Computed values

CaAgTeF (P4/nmm)
functional: r2SCAN meta-GGA
electron band mass: 0.26 m₀

CsK<sub>2</sub>RhO<sub>2</sub> (I4/mmm), neutral K vacancy, 30 atoms per supercell
functional: r2SCAN meta-GGA
mean radial displacement of the defect's first coordination shell (positive outward): 0.175 Å
maximum host-atom displacement: 0.554 Å

AgHg<sub>2</sub>AlS<sub>4</sub> (I-42m), (1 0 0) facet, 5.8 Å thick
functional: HISS
CBM depth below vacuum: 3.9 eV

PdZrAs<sub>2</sub> (P4/nmm)
functional: DFT (PBEsol)
mean atomic volume: 17 Å3/atom

Mo2IrCo (P4/mmm), Mn substituting for Co, 1 in 8
functional: BEEF-vdW
density of states N(E) averaged over approximately E<sub>F</sub> ± 0.4 eV: 0.824 states/eV per atom

AuAg<sub>2</sub>Sn (P4/mmm), In replacing Sn, 1 out of 8
functional: HSE06 hybrid DFT
density of states N(E) averaged over approximately E<sub>F</sub> ± 0.4 eV: 0.262 states/eV per atom

La4RuSn (C2/c), Sr substituting for La (next to 8 La, 2 Ru and 2 Sn), 1 in 16
functional: HSE06 hybrid DFT
remark: doubtful: it includes the strain energy of another functional's geometry
substitution energy E<sub>sub</sub>: 0.4 eV

CaRhGeSi<sub>2</sub> (I4mm)
functional: PET-OMAD-S (machine-learned potential)
G<sub>H</sub>: 29.20 GPa
Hill Young's modulus E<sub>H</sub>: 79.67 GPa
C11: 113.7 GPa
C12: 90.28 GPa
C13: 77.38 GPa
C33: 169.8 GPa

NbNiB<sub>2</sub> (Pnma), Al replacing Ni, with 25% aluminum
functional: DFT (PBEsol)
density of states N(E) averaged over approximately E<sub>F</sub> ± 0.4 eV: 0.306 states/eV per atom

Mg<sub>2</sub>Au<sub>2</sub>Ag<sub>3</sub> (C2/m), (1 0 0) facet, 8.8 Å thick
functional: DFT-LDA
remark: doubtful: it includes the strain energy of another functional's geometry
surface formation energy: 1.5 J m⁻²

BeAl<sub>2</sub>SiN<sub>4</sub> (I-42m)
functional: HSE06 hybrid DFT
theoretical max. energy gap near E<sub>F</sub>: 4.710 eV
theoretical energy gap between occupied and unoccupied states: 4.710 eV

K<sub>2</sub>NaGaAs<sub>2</sub>, (010)-oriented slab, ~7 Å thick
functional: r2SCAN meta-GGA
VBM depth below vacuum: 2.2 eV

Nb5Mn (P4/mmm)
functional: HSE06 hybrid DFT
density of states N(E) averaged over approximately E<sub>F</sub> ± 0.2 eV: 0.795 states/eV per atom

GeBi<sub>2</sub>Te<sub>4</sub> (R-3m), P replacing Te (3-fold site), 1 out of 16
functional: DFT-LDA
remark: doubtful: it includes the strain energy of another functional's geometry
substitution energy E<sub>sub</sub>: 1.0 eV

Mg<sub>2</sub>Pd<sub>5</sub>Ag<sub>5</sub> (C2/m)
functional: r2SCAN meta-GGA
ΔE<sub>f</sub>: -0.3 eV per atom

BaLaAu<sub>4</sub> (I-4m2)
functional: HSE06 hybrid DFT
theoretical bandgap energy: 0.0 eV

ZrS2Br2, neutral S-on-Br antisite in a sheet, 30-atom cell
functional: DFT (PBEsol)
net spin magnetic moment per cell: 1 Bohr magnetons
highest spin magnetic moment among all atomic sites: 0.145 Bohr magnetons

BaRh<sub>2</sub>F<sub>12</sub> (P-1)
functional: r²SCAN+D3(BJ)
net magnetic moment μ: 0.3 μ_B/atom

HfZrB4 (P6/mmm), Ti substituting for Zr, 1 in 4
functional: rev-vdW-DF2
remark: doubtful: it includes the strain energy of another functional's geometry
substitution energy E<sub>sub</sub>: 0.3 eV

ordered InP<sub>0.5</sub>Sb<sub>0.5</sub> (P2<sub>1</sub>/m)
functional: PET-OMAD-S (machine-learned potential)
bulk modulus K: 52 GPa

CaLa<sub>4</sub>N<sub>4</sub> (I4/m)
functional: DFT (PBEsol)
softest optical mode frequency at q = 0 (negative if unstable): 90.98 cm⁻¹

ζ′-Au<sub>5</sub>Sn, Ga replacing Au (next to 10 Au and 2 Sn), with 5% gallium
functional: DFT (PBEsol)
remark: doubtful
density of states N(E) averaged over approximately E<sub>F</sub> ± 0.4 eV: 0.251 states/eV per atom

TiCu2, (10-10) film, about 7 Å thick
functional: MS1
theoretical bandgap energy: 0.0 eV

Mn<sub>6</sub>BGe<sub>2</sub> (P-62m), neutral Mn vacancy (13-fold site), 27-atom supercell, referenced to the pure elements
functional: DFT (PBEsol)
remark: doubtful
formation energy: 1.0 eV

Ba<sub>3</sub>SrCa<sub>2</sub> (P4/mmm)
functional: PET-OMat-S (machine-learned potential)
ΔE<sub>f</sub>: 0.0 eV per atom

YGa<sub>2</sub>AlN<sub>4</sub> (Pmm2), neutral Al-on-Y antisite, 32 atoms per supercell
functional: r2SCAN meta-GGA
theoretical max. energy gap near E<sub>F</sub>: 2.123 eV
theoretical energy gap between occupied and unoccupied states: 2.123 eV

Co<sub>2</sub>PdNi<sub>2</sub> (R-3m), (10-11) facet, 6.6 Å thick
functional: r²SCAN+rVV10
net magnetic moment μ: 1.1 μ_B/atom

InGa<sub>2</sub>As<sub>3</sub> (P31m)
functional: r²SCANh+SOC
theoretical max. energy gap near E<sub>F</sub>: 0.755 eV
theoretical energy gap between occupied and unoccupied states: 0.755 eV

BaSnBi<sub>2</sub>, (001)-oriented slab, thickness t ≈ 9 Å (ordered-cell indices), P substitution at the outermost Bi sites
functional: DFT (PBEsol)
remark: doubtful: the cells may differ in a second way, such as a distortion that only some of them made, so their differences needn't come from the stated change
density of states N(E) averaged over approximately E<sub>F</sub> ± 0.2 eV: 0.613 states/eV per atom

Fr<sub>2</sub>Na<sub>3</sub>Br<sub>5</sub> (C2/m), (0 1 0) facet, 7.0 Å thick
functional: HSE06 hybrid DFT
⟨d<sub>NN</sub>⟩: 2.954 Å
film thickness t from the outermost nuclear positions: 5.017 Å
minimum interatomic distance: 2.739 Å

Ca<sub>3</sub>SiO (Imma), Sc replacing Ca (11-fold site), with 4.17% scandium
functional: r2SCAN meta-GGA
a-axis length: 6.618 Å
lattice constant b: 9.308 Å
lattice parameter c: 6.657 Å
⟨d⟩ from the doped site to its 2 NNs: 2.166 Å
volume change per atom: -1.123 %

CaNiGa<sub>2</sub> (Cmcm)
functional: r2SCAN meta-GGA
mean atomic volume: 18 Å3/atom
observed: volume 18.29 Å³/atom (293 K, diffraction)